First-principles data

At the r²SCAN+U level, Ba2FeF6 (I4/mmm) shows a calculated energy gap of 3.62 eV.

According to DFT-PBE, strontium iron arsenide (I4/mmm) has a magnetic moment of 0.00 μB per atom.

According to DFT-r2SCAN, Y4Zn2As2O5 (R-3m) has an ε_misfit on Si(111) (best match with symmetry retained) of 0.0 %, a MCIA on the silicon (111) substrate for mismatch up to 2% of 13 Å², a misfit strain for the best simple symmetry-preserving match to Si(111) of 0.0 % and a misfit strain for the best simple lattice match to Si(111) of 0.0 %.

At the DFT-r2SCAN level, CoMnSe2 (I-42d) shows a site magnetic moment (max.) of 4.20 μ_B, a magnetization of 0.25 T and a ferromagnetic stabilization energy relative to the lowest competing magnetic order of -197 meV per magnetic atom.

According to DFT-PBE, LaMn2Si2 (I4/mmm) has a site magnetic moment (max.) of 1.88 μ_B, a magnetization of 0.00 T, a magnitude of the spin polarisation P at the Fermi energy of 0.0 % and a ferromagnetic stabilization energy relative to the lowest competing magnetic order of -7 meV per magnetic atom. Measurements on it find an ordered moment of 2.74 μB (for Mn, 4.2 K, neutron powder diffraction) and a net moment of 0.688 μB/atom (give or take 0.08, the ferromagnetic component of a canted order, at 3 K, by neutron diffraction, on a powder).

According to r²SCAN+U, rock-salt MnO (Fm-3m) has an ε_misfit on Fe(001) (best match with symmetry retained) of 8.7 %.

At the r²SCAN+U level, Fe2Sc3F15 (P4/mmm) shows a magnetic moment of 0.00 μB per atom.

According to r²SCAN+U, CsMnCl3 (R-3m) has a magnetic moment of 0.00 μB per atom.

According to DFT-r2SCAN, Ni2In-type MnCoSi has a density of 6.77 g/cm3, an E_compound − E_competing phases of 90 meV/atom, a cohesive energy (E_coh) of 4.58 eV per atom and a D(EF) of 0.41 per eV per atom.

At the DFT-HSE06 level, YZnPO (P6_3mc) shows a calculated minimum vertical gap between the valence and conduction bands of 1.76 eV.

At the DFT-r2SCAN level, strontium hafnium oxide (Pnma) shows a density of 7.64 g/cm3, an E_compound − E_competing phases of -49 meV/atom and a cohesive energy (E_coh) of 6.99 eV per atom. When it is measured, the density is 7.6 g/cm³ (orthorhombic perovskite).

According to r²SCAN+U, Mn4AsCl5 (I41/amd) has a misfit strain for the best simple symmetry-preserving match to Ni(001) of 5.8 %.

According to DFT-r2SCAN, Ta3Co5B2 (P4/mbm) has a site magnetic moment (max.) of 1.20 μ_B and a magnitude of the spin polarisation P at the Fermi energy of 95 %.

According to DFT-r2SCAN, Fe5Co4Rh (P4/mmm) has a density of 8.67 g/cm3, an E_compound − E_competing phases of 7 meV/atom, a cohesive energy (E_coh) of 4.98 eV per atom and a D(EF) of 0.44 per eV per atom.

At the DFT-r2SCAN level, Li2ThO3 (Immm) shows a calculated minimum vertical gap between the valence and conduction bands of 3.00 eV.

According to DFT-r2SCAN, Mn4Ru2TlTe2 (P4/mmm) has a magnetic moment of 0.00 μB per atom.

At the DFT-r2SCAN level, BaMgGeO4 (P6_3) shows an atomic volume of 16.1 Å³/atom.

At the r²SCAN+U+rVV10 level, scacchite (MnCl2) (R-3m) shows a site magnetic moment (max.) of 4.50 μ_B, a magnetization of 0.00 T and a ferromagnetic stabilization energy relative to the lowest competing magnetic order of -1 meV per magnetic atom.

At the r²SCAN+U level, FeZrF6 (Immm) shows a formation energy per atom of -3.47 eV per atom.

At the DFT-r2SCAN level, FeCoB (P4/mbm) shows a formation energy per atom of -0.21 eV per atom.

At the DFT-r2SCAN level, Mn2BeAl (Fm-3m) shows a site magnetic moment (max.) of 2.35 μ_B and a magnetization of 1.17 T.

According to DFT-r2SCAN, CaMgMn2Si2 (P4mm) has a site magnetic moment (max.) of 3.53 μ_B, a magnetization of 0.00 T, a magnitude of the spin polarisation P at the Fermi energy of 0.0 % and a ferromagnetic stabilization energy relative to the lowest competing magnetic order of -199 meV per magnetic atom.

At the DFT-r2SCAN level, RaSrB2O5 (P4/nbm) shows a magnetic moment of 0.00 μB per atom.

According to DFT-r2SCAN, Mn2Co13Be3Si2 (I4/mmm) has an atomic volume of 10.4 Å³/atom.

According to DFT-r2SCAN, ordered YMnGe0.5Si0.5 (P4mm) has an atomic volume of 19.7 Å³/atom.

According to DFT-r2SCAN, CsCaBi (P4/nmm) has a formation energy per atom of -0.93 eV per atom.

At the r²SCAN+U level, MnMo2Cl6 (P4_2/mmc) shows a density of 3.38 g/cm3 and an E_compound − E_competing phases of 253 meV/atom.

At the DFT-r2SCAN level, Mn2VAl (Fm-3m) shows a site magnetic moment (max.) of 3.29 μ_B, a magnetization of 0.88 T and a magnitude of the spin polarisation P at the Fermi energy of 12 %. When Mn2VAl (Fm-3m) is measured, the ordered moment is 1.5 μB (for Mn, give or take 0.3, by neutron diffraction) and the saturation moment per atom is 0.4575 μB (polycrystal, 5 K, SQUID VSM magnetisation).

According to DFT-r2SCAN, Mn6NiZnSn (P3m1) has a site magnetic moment (max.) of 3.85 μ_B, a magnetization of 0.00 T, a magnitude of the spin polarisation P at the Fermi energy of 0.0 % and a ferromagnetic stabilization energy relative to the lowest competing magnetic order of -170 meV per magnetic atom.

According to DFT-r2SCAN, MnCoB (P4/mbm) has an ε_misfit on Si(001) (best match with symmetry retained) of 5.3 %, a MCIA on the silicon (001) substrate for mismatch up to 2% of 133 Å², a misfit strain for the best simple symmetry-preserving match to Si(001) of 5.3 % and a misfit strain for the best simple lattice match to Si(001) of 5.3 %.

According to DFT-r2SCAN, La2CuNiO5 (P4/mmm) has a calculated minimum vertical gap between the valence and conduction bands of 0.70 eV.

According to DFT-r2SCAN, spinel zinc manganese oxide has a magnetic moment of 0.00 μB per atom.